Computed values

At the r²SCAN0 level, rutile tin dioxide [P42/mnm] shows a computed VBM–CBM gap of 3.44 eV. As measured, it has a band gap of 3.6 eV (n-type).
According to rigid-ion Morse (force field), cubic BaTiO3 [Pm-3m] (started as Pmmm) has an E − E(P4mm) of 0.00 meV atom⁻¹.
At the PET-OMat-S+D3(BJ) (machine-learned potential) level, YLaCl6 [P-6] (+2% biaxial strain in the (0001) plane) shows a cell volume per atom of 25.1 A^3/atom.
At the AM05 level, Cd1 Mg6 O8 Zn1 [P2/m] (+0.5% (010) biaxial strain) shows a computed VBM–CBM gap of 2.72 eV.
At the bond-order (force field) level, Cd3 Se1 Te2 [P3m1] shows a cell volume per atom of 31.7 A^3/atom.
At the PET-OMat-S (machine-learned potential) level, tetragonal thallium monoselenide [I4/mcm] shows a bulk modulus K of 20 GPa. Measurements on it find a bulk modulus of 26.8 GPa (TlSe type (TlSe I), polycrystal, 298 K, high-pressure X-ray diffraction).
According to PET-MAD-S 1.6 (machine-learned potential), B2 MgAu [Pm-3m] (at a pressure of 15 GPa) has a cell volume per atom of 15.4 A^3/atom. Experimentally, MgAu (Pm-3m) at ambient pressure has a volume of 17.31 Å³/atom (diffraction).
According to DFT (PBEsol), Cr1 N2 V2 W1 [P4mm] has a N(E) within ~0.2 eV of E_F of 0.482 states/eV per atom.